First-principles data

SnI4 in P2/c by r2SCAN+rVV10 -> average volume per atom 40.1 A^3/atom; vs expt.: SnI4 (Pa-3): volume = 46.07 Å³/atom (diffraction)
Ti3SbN in No. 63 by PBEsol+DMFT at 600 K with a fixed double counting, paramagnetic -> DMFT-calculated electronic gap of the paramagnet 0.0 eV, m*/m_DFT from DMFT 1.2, DMFT-calculated electronic heat capacity coefficient per f.u. 12.6 mJ/(mol K²), largest equal-time local moment ⟨m_z²⟩^(1/2) from dynamical mean-field theory (DMFT) 1.62 μB, maximum persistent local magnetic moment along one axis in the paramagnetic state (DMFT) 0.2 μB
zircon-type ScAsO4 by HSE06 hybrid DFT -> computed Eg (direct) 6.09 eV, volumetric mass density 4.42 g/cc, E_hull (compound itself excluded from the hull) -114 meV atom⁻¹
NbMn2La3O9 in No. 164 by r2SCAN+U -> average volume per atom 13.4 A^3/atom
SiH3Cl in No. 36 by r2SCAN+D4 -> magnitude of the lattice energy 31.8 kJ mol⁻¹
AgLuPbF6 in No. 174 by HSE06 hybrid DFT -> ΔHf -2.92 eV/atom
LuCsS2 in No. 194 by r2SCAN+rVV10 -> volumetric mass density 5.67 g/cc, E_hull (compound itself excluded from the hull) -88 meV atom⁻¹, crystal binding energy relative to isolated atoms 5.00 eV/atom
Ir3Rh3La2B4 in No. 191 by r2SCAN meta-GGA -> ΔHf -0.72 eV/atom
Na6O2Te in No. 225 by DFT (PBE) -> computed Eg (direct) 0.95 eV
FeCsSe2 in No. 15 by r2SCAN+rVV10 -> net spin moment 0.00 μ_B/atom
Fe8Co3Rh5 in Pm-3m by r2SCAN meta-GGA -> ΔHf -0.20 eV/atom
YAsOSe2 in No. 15 by r2SCAN meta-GGA -> ΔHf -1.78 eV/atom
ordered Cs0.5Li0.5Br in No. 129 by r2SCAN meta-GGA -> electronic dielectric permittivity εel (r2SCAN meta-GGA) 2.79
NaCoF3 in Pnma by r2SCAN+U -> largest altermagnetic splitting between spin-up and spin-down bands 0.01 eV, mean altermagnetic spin-splitting energy ⟨ΔE⟩ 0.003 eV, energy of the lowest non-altermagnetic order relative to the lowest altermagnetic order 11.2 meV per magnetic atom
RbAgUSe3 in Cmcm by DFT (PBE) -> net spin moment 0.00 μ_B/atom
Mn5N3 in No. 139 by r2SCAN meta-GGA -> ΔHf -0.51 eV/atom